Formula	Space group	Case	Theory	Remark	CBM depth below vacuum [eV]	experimental value
rhombohedral K-Pt-Ni compound K4PtNi	R-3m, no. 166	(11-20) surface plane, thickness t = 5.3 Å	GGA-PBEsol	-	1.90	-
monoclinic Sb2SeTe2	Cm, no. 8	two-dimensional (2D) nanosheet, thickness 1 layer	LDA	doubtful	4.73	-
trigonal ordered In0.5Ga0.5As0.5P0.5	P3m1, no. 156	(11-20) surface plane, thickness t = 6.2 Å	r²SCAN+D4	-	4.31	-
alpha-ZrNI	Pmmn	sheet, 1 layer	LDA	-	4.84	-
rhombohedral ScAlO3 (scandium aluminum oxide)	R3c, no. 161	(11-20) surface plane, thickness t = 7.6 Å	GGA-PBEsol	-	2.90	-
cubic CaO4S	F-43m, no. 216	(110) surface plane, thickness t = 6.0 Å	HSE06@PBE	-	1.93	-
ordered Al0.5Ga0.5Se0.5S0.5	-	two-dimensional (2D) nanosheet	r²SCAN	doubtful	3.69	-
TiPtSe2Te2	Cm	sheet, 1 layer	LDA	doubtful	4.81	-
trigonal Mg3SSeTe	P3m1, no. 156	(11-20) surface plane, thickness t = 4.2 Å	GGA-PBEsol	-	3.21	-
CdTe (cadmium telluride)	-	(110) surface plane, thickness t = 11.5 Å	GGA-PBEsol	-	3.94	CdTe (F-43m): electron affinity = 4.28 eV
CaMoO4	I41/a	(001) surface, 8.3 Å film	LDA	-	4.30	-
orthorhombic ordered Ge0.5Si0.5O2	Cmmm, no. 65	(100) surface plane, thickness t = 6.1 Å	r²SCAN+D3(BJ)-ATM	-	4.44	-
Hg2ZnTe3	Imm2	(010) surface, 13.8 Å film	GGA-PBE	-	4.41	-
monoclinic ordered GaTe0.5Se0.5	Cm, no. 8	two-dimensional (2D) nanosheet, 2 monolayers	PBE+D3(BJ)	doubtful	4.25	-
rhombohedral BiSbSnTe4	R3m, no. 160	two-dimensional (2D) nanosheet, thickness 1 layer	optB88-vdW	-	4.58	-
BiSb3Se4Te2	-	two-dimensional (2D) nanosheet	r²SCAN	-	4.72	-
rutile VO2	P42/mnm	(001) surface, 7.1 Å film	PBE+U	doubtful	4.98	-
hexagonal ordered Mg0.5Cd0.5Se	P6_3mc, no. 186	(10-10) surface plane, thickness t = 11.2 Å	GGA-PBE	-	4.55	-
O2Ti-II	Pbcn, no. 60	(100) surface plane, thickness t = 9.1 Å	GGA-PBEsol	-	5.36	O2Ti (phase not stated): electron affinity = 4.2 eV (approximate, solar cell photoanode)
ZnSe	-	(10-10) film, about 10 Å thick	HSE06	-	3.40	-
HfTiO4	P-421m	(100) surface, 7.0 Å film	LDA	-	5.29	-
hexagonal WS2 (tungsten sulfide)	P6_3/mmc, no. 194	two-dimensional (2D) nanosheet, 4 monolayers	r²SCAN	-	4.10	WS2 (R3m): electron affinity = 3.62 eV (film, 1 layer, inverse photoemission with UPS)
Ca4P2O	I4/mmm	(100) surface, 9.0 Å film	GGA-PBE	-	2.10	-
hexagonal BN	P-6m2, no. 187	two-dimensional (2D) nanosheet, 3 monolayers	r²SCAN+rVV10	-	1.02	BN (cubic, F-43m): electron affinity = -0.3 eV
tetragonal InAgTe2 (indium silver telluride)	P-42_1m, no. 113	(100) surface plane, thickness t = 3.7 Å	GGA-PBE	-	4.47	-
trigonal AlBNSb	P3m1, no. 156	(11-20) surface plane, thickness t = 5.1 Å	vdW-DF-cx	-	4.49	-
cubic Ba2ZnMoO6 (barium zinc molybdenum oxide)	Fm-3m, no. 225	(110) surface plane, thickness t = 11.6 Å	PBEsol0	-	2.91	-
rutile HfO2	P4_2/mnm, no. 136	(001) surface plane, thickness t = 19.4 Å	HSE06@PBE	-	1.66	HfO2 (phase not stated): electron affinity = 2.5 eV
rhombohedral CNNaO	R3m, no. 160	(11-20) surface plane, thickness t = 5.2 Å	HSE06@PBE	-	1.29	-
Ba2CaB2O6	C2/m	(100) surface, 4.2 Å film	AM05	-	0.41	-
orthorhombic Au2MgS4Si	Pmn2_1, no. 31	two-dimensional (2D) nanosheet, thickness 1 layer	PBE+D3(BJ)	-	3.42	-
GaSb (gallium antimonide)	-	(110) surface plane, thickness t = 4.4 Å	TPSS	-	3.85	electron affinity = 4.06 eV (single crystal, (110) face, photoelectric threshold minus gap)